CuZnPdF6 [P-31c] by r²SCAN -> atomic volume 12 Å³/atom
K2O12ThW3 [R-3m] by r²SCAN -> atomic volume 17 Å³/atom
BaGe2Pt3 [C2/m] by r²SCAN -> atomic volume 20 Å³/atom
Ir4Nb4Ru5 [I4/m] by r²SCAN -> atomic volume 15 Å³/atom
CaPt3Si [I4mm] by r²SCAN -> atomic volume 18 Å³/atom
Cs2RbAcBr6 [P21/c] by r2SCAN+rVV10 -> atomic volume 44 Å³/atom
Ag2CaO12P4 [P4/nbm] by r²SCAN -> atomic volume 13 Å³/atom
Al4C5Ti2 [R-3m] by r²SCAN -> atomic volume 11 Å³/atom
PdC6N2H18Cl2 [C2/m] by r2SCAN+rVV10 -> atomic volume 9 Å³/atom; vs experimental value: volume = 9.79 Å³/atom (diffraction)
Ba4I2PdPt [P2/m] by r2SCAN+rVV10 -> atomic volume 38 Å³/atom
Cd2Mg2RbSb3 [Pmmm] by r2SCAN+rVV10 -> atomic volume 31 Å³/atom
CsNa2P [Pmmn] by r2SCAN+rVV10 -> atomic volume 31 Å³/atom
Ca2Se4Si [Pnma] by r2SCAN+rVV10 -> atomic volume 28 Å³/atom
Cr3KSe3 [P63/m] by r²SCAN -> atomic volume 23 Å³/atom
HK2PZn [P21/m] by r²SCAN -> atomic volume 24 Å³/atom
Nb2Te [C2/m] by r²SCAN -> atomic volume 21 Å³/atom
Hf3In3Pd2 [P-62m] by r²SCAN -> atomic volume 20 Å³/atom
La5Pt2 [C2/c] by r²SCAN -> atomic volume 32 Å³/atom
C10H13N3O6 [P1] by r2SCAN+rVV10 -> atomic volume 9 Å³/atom
BaCu2S2 [Fddd] by r²SCAN -> atomic volume 20 Å³/atom; vs experimental value: BaCu2S2 (Pnma): volume = 19.67 Å³/atom (diffraction)
Mg3PtCu2 [P-3m1] by r²SCAN -> atomic volume 15 Å³/atom
Ti2Ta4Nb5 [P-1] by r²SCAN -> atomic volume 18 Å³/atom
Dy3CuSnSe7 [P63] by r²SCAN -> atomic volume 24 Å³/atom
BiNbO4 [C2/c] by r²SCAN -> atomic volume 16 Å³/atom; vs experimental value: BiNbO4 (P-1): volume = 13.55 Å³/atom (diffraction)
Cl11CsHg5 [C2/m] by r2SCAN+rVV10 -> atomic volume 28 Å³/atom; vs experimental value: volume = 28.81 Å³/atom (diffraction)
F5PtTl2 [Immm] by r²SCAN -> atomic volume 18 Å³/atom
C8H4Cl12CuN6 [P-1] by r2SCAN+rVV10 -> atomic volume 17 Å³/atom; vs experimental value: volume = 17.81 Å³/atom (296 K, diffraction)
AlFe4Sc [F-43m] by r²SCAN -> atomic volume 14 Å³/atom
Cs2Pb2Se6U [C2/m] by r2SCAN+rVV10 -> atomic volume 36 Å³/atom
Al2Mg2Po5 [P-3m1] by r2SCAN+rVV10 -> atomic volume 33 Å³/atom
Bi3Ca2Pd4 [Cmce] by r²SCAN -> atomic volume 23 Å³/atom
SnTi4Zn3 [Pmma] by r²SCAN -> atomic volume 16 Å³/atom